Simulation summary

GeIr (Pnma, #62) / revPBE+D3 / cell length a 5.585 Å / b 3.485 Å / unit-cell parameter c 6.271 Å; vs observed: a = 5.611, b = 3.49, c = 6.281 Å (diffraction, on the paper's own axes)
EuPd2Si2 (I4/mmm, #139) / LDA / cell length a 4.124 Å / unit-cell parameter c 9.877 Å; vs observed: a = 4.24, c = 9.863 Å (300 K, powder X-ray diffraction)
B2HfO5 (P21/c, #14) / r2SCANh / cell length a 4.376 Å / b 6.891 Å / unit-cell parameter c 8.950 Å / β angle 90.72 °; vs observed: a = 4.385, b = 6.906, c = 8.976 Å (X-ray diffraction, on the paper's own axes)
chloropyromorphite (lead chloride phosphate) / HSE06+D3 / cell length a 9.948 Å / unit-cell parameter c 7.257 Å; vs observed: a = 9.97, c = 7.32 Å (apatite)
O20P5Rb3Ti3 (Pca21, #29) / r2SCAN / cell length a 18.356 Å / b 6.314 Å / unit-cell parameter c 14.840 Å; vs observed: a = 18.297, b = 6.304, c = 14.794 Å (orthorhombic, single crystal, 296.15 K, single-crystal XRD, on the paper's own axes)
orthorhombic zinc monoarsenide / r2SCAN+rVV10 / cell length a 5.649 Å / b 7.212 Å / unit-cell parameter c 7.523 Å; vs observed: a = 5.661, b = 7.277, c = 7.56 Å (100 K, diffraction, on the paper's own axes)
Magnéli phase tetravanadium heptoxide / revPBE+D3 / cell length a 5.498 Å / b 6.748 Å / unit-cell parameter c 6.993 Å / lattice angle α 64.55 ° / β angle 70.79 ° / unit cell angle ∠(a, b) 75.32 °; vs observed: a = 5.504 Å (four-circle X-ray diffraction, on the paper's own axes)
Hf2InC MAX phase (P63/mmc) / vdW-DF3-opt2 / cell length a 3.306 Å / unit-cell parameter c 14.744 Å; vs observed: a = 3.31 Å (powder, X-ray diffraction)